When Ru2CO in R3m is calculated with PET-OMAD-S (machine-learned potential), the V/N is 10.4 Å³ per atom. We ran BEEF-vdW on ordered Mg₀.₂₅Zn₁.₇₅Si in P4̄3m, no. 215 (remark: doubtful) and found that its electronic DOS in a window of about ±0.4 eV centered on the Fermi energy is 0.243 states/eV per atom. When Al₃Ti₂ in Fdd2, no. 43 is calculated with PBEsol+DMFT, the largest long-lived d-shell local moment in the paramagnetic state is 0.154 μ_B, the largest equal-time local magnetic moment of any d shell is 1.669 μ_B and the QP mass enhancement is 1.177. Experimentally, AlSb (F-43m) has a highest zone-centre phonon of 319 cm⁻¹ (infrared reststrahlen reflectivity). When aluminium antimonide in P6₃/mmc, no. 194 is calculated with GGA-PBEsol (remark: without LO-TO splitting), the ω_max(Γ) is 285 cm^-1. We ran r²SCAN on NiCr₄AgSe₈ in F4̄3m, no. 216 (remark: doubtful: the run may have ended in a false, metastable or unconverged electronic or spin state) and found that its min. optical phonon freq. at Γ (imag. as negative) is -410.0 cm^-1. We ran r²SCAN on K₂CsP in Fm3̄m, no. 225 and found that its ε(0) is 19.0. We ran HLE16 on BiCsO₂ in C2/c, no. 15 and found that its relative permittivity ε_r (electronic contribution, averaged over directions) is 3.069 and its long-wavelength refractive index n_∞ averaged over polarisation directions is 1.752. When Pt₂Nb in Immm, no. 71 is calculated with GGA-PBEsol, the electronic DOS in a window of about ±0.2 eV centered on the Fermi energy is 0.531 states/eV per atom, the mean magnitude of the group velocity on the Fermi surface is 6.277 10⁵ m/s, the intraband plasma frequency ω_p (isotropic average) is 6.273 eV and the direction-averaged ρλ is 8.768 10⁻¹⁶ Ω m². When RbNbSe3 in Cmc21 (+2% biaxial strain in the (001) plane) is calculated with HSE, the calculated minimum direct band gap is 0.572 eV, the E_strain is 2.296 meV per atom and the direction-averaged in-plane stress σ_ip (positive for tension) is 0.581 GPa. We ran GLLB-SC on Zn₂MgS₂Te in Imm2, no. 44 and found that its CBM effective mass is 0.21 mₑ. When Au3In in Pmmn (+1.5% biaxial strain in the (001) plane) is calculated with r²SCAN, the electronic DOS in a window of about ±0.2 eV centered on the Fermi energy is 0.310 states/eV per atom and the direction-averaged in-plane stress σ_ip (positive for tension) is 1.409 GPa. We ran rev-vdW-DF2 on CaSrRbCsAs₂ in Pmm2, no. 25 and found that its V/N is 38.7 Å³ per atom. When AlCu₂Mo₃ in P4/mmm, no. 123 is calculated with r2SCAN-L, the electronic DOS in a window of about ±0.2 eV centered on the Fermi energy is 0.585 states/eV per atom. When BaCd5 in P6/mmm is calculated with GGA-PBEsol, the V/N is 25.3 Å³ per atom. We ran GFN1-xTB (tight binding) on platinum monosulfide in P4₂/mmc, no. 131 (+2% uniaxial strain along [100]) and found that its E_strain is 1.392 meV per atom and its σ (uniaxial, tension positive) is 1.215 GPa. When ZnMnSi in I4/mmm, no. 139 is calculated with optB86b-vdW, the formation energy is -0.07 eV atom⁻¹.